According to WC, chalcopyrite MgSiN2 [I-42d] has a theoretical minimum vertical band gap of 3.591 eV. As measured, MgSiN2 (Pna21) has a smallest direct gap of 6.35 eV (film, optical transmittance).
According to evGW@r2SCAN, BTe [R3m] has a theoretical minimum vertical band gap of 3.621 eV.
According to hybrid DFT (HSE06), sodium tetrafluorobromate [I-4] has a theoretical minimum vertical band gap of 5.308 eV.
According to hybrid DFT (HSE06), Mg3CdSTe3 [R3m] has a theoretical minimum vertical band gap of 2.468 eV, a hole eff. mass (directional harmonic avg.) of 0.416 m0, a G_H of 15.05 GPa, an E_Hill of 40.30 GPa, a stiffness matrix element C11 of 67.28 GPa and a stiffness matrix element C12 of 32.81 GPa.
According to HSEsol, NaYSeTe [I212121] (-0.8% biaxial strain in the (001) plane) has a theoretical minimum vertical band gap of 3.208 eV.
At the hybrid DFT (HSE06) level, lead(IV) sulfide [Fd-3m] shows a theoretical minimum vertical band gap of 1.219 eV.
At the MS0 level, MgCu2SiTe3Se [Cm] shows a theoretical minimum vertical band gap of 1.132 eV.
According to HSEsol, gallium phosphate [I-4] has a theoretical minimum vertical band gap of 6.958 eV. Experimentally, GaPO4 (P3121) has a band gap of 7.1 eV.
According to HSEsol, Ca4Bi2O [I4/mmm] has a theoretical minimum vertical band gap of 1.697 eV.
At the hybrid DFT (HSE06) level, Mg5CdS2Se4 [P1] shows a theoretical minimum vertical band gap of 3.412 eV.
At the HISS level, In4Al3As2Sb5 [R3m] ([0001] axis strained uniaxially by +1%) shows a theoretical minimum vertical band gap of 0.438 eV, a strain energy per atom of 0.967 meV per atom and an axial stress under uniaxial loading (tensile positive) of 1.025 GPa.
According to BEEF-vdW, NaSr2InI2Br4 [P1] (at a pressure of 2 GPa) has a theoretical minimum vertical band gap of 3.344 eV.